Crystal & Symmetry & Case & Method & Result & expt. \\
\hline
delta-tungsten mononitride & - & (0001)-plane biaxial strain: +2% & GGA-PBE & lattice constant a 2.925 angstrom; lattice constant c 2.870 angstrom; crystallographic density D$_x$ 15.46 g/cc; average nearest-neighbour interatomic distance 2.216 angstrom; shortest bond length from W to its first coordination sphere 2.216 angstrom; longest W–X distance (X = first-shell neighbor) 2.216 angstrom & unstrained WN (delta, hexagonal, P-6m2): a = 2.893, c = 2.826 Å; unstrained WN (hexagonal, P-6m2): density = 15940 kg/m³ \\
Nb$_6$AsP$_5$ & C2, #5 & +1% strain applied along the [100] axis & GGA-PBE & lattice constant a 4.809 angstrom; unit-cell edge length b 11.42 angstrom; lattice constant c 7.523 angstrom; crystallographic density D$_x$ 6.668 g/cc; average nearest-neighbour interatomic distance 2.538 angstrom; shortest bond length from As to its first coordination sphere 2.593 angstrom & - \\
Ni2GeSi & Pmc21 & -1% biaxial strain in the (010) plane & GGA-PBE & lattice constant a 3.376 angstrom; unit-cell edge length b 5.805 angstrom; lattice constant c 5.246 angstrom; crystallographic density D$_x$ 7.046 g/cc; average nearest-neighbour interatomic distance 2.312 angstrom; shortest bond length from Si to its first coordination sphere 2.284 angstrom & - \\
B$_2$NP & R3m, #160 & (0001)-plane biaxial strain: -1.5% & GGA-PBE & lattice constant a 2.871 angstrom; lattice constant c 14.52 angstrom; crystallographic density D$_x$ 3.202 g/cc; average nearest-neighbour interatomic distance 1.683 angstrom; shortest bond length from P to its first coordination sphere 1.839 angstrom; longest P–X distance (X = first-shell neighbor) 1.970 angstrom & - \\
AuBiTe$_2$O$_8$ & P2, #3 & under 8 GPa pressure & GGA-PBEsol & lattice constant a 5.221 angstrom; unit-cell edge length b 5.754 angstrom; lattice constant c 5.212 angstrom; crystallographic density D$_x$ 8.394 g/cc; average nearest-neighbour interatomic distance 1.985 angstrom; shortest bond length from Au to its first coordination sphere 2.226 angstrom & - \\
ordered PbS$_{0.2}$Te$_{0.8}$ & I4/mmm, #139 & (001)-plane biaxial strain: +1.5% & GGA-PBE & lattice constant a 4.652 angstrom; lattice constant c 32.20 angstrom; crystallographic density D$_x$ 7.525 g/cc; average nearest-neighbour interatomic distance 3.149 angstrom; shortest bond length from Pb to its first coordination sphere 2.974 angstrom; longest Pb–X distance (X = first-shell neighbor) 3.384 angstrom & - \\
ordered TiSi$_{0.625}$Ge$_{0.375}$ & P2/m, #10 & (001)-plane biaxial strain: +4.5% & GGA-PBEsol & lattice constant a 4.521 angstrom; unit-cell edge length b 3.779 angstrom; lattice constant c 14.44 angstrom; crystallographic density D$_x$ 5.029 g/cc; average nearest-neighbour interatomic distance 2.601 angstrom; shortest bond length from Ti to its first coordination sphere 2.568 angstrom & - \\
SrCu2Ga & R-3m & -1% uniaxial strain along [0001] & r2SCAN meta-GGA & lattice constant a 4.250 angstrom; lattice constant c 15.79 angstrom; crystallographic density D$_x$ 5.737 g/cc; average nearest-neighbour interatomic distance 2.604 angstrom; shortest bond length from Cu to its first coordination sphere 2.478 angstrom; longest Cu–X distance (X = first-shell neighbor) 2.551 angstrom & unstrained SrCu2Ga (R-3m): a = 4.271, c = 15.925 Å (diffraction) \\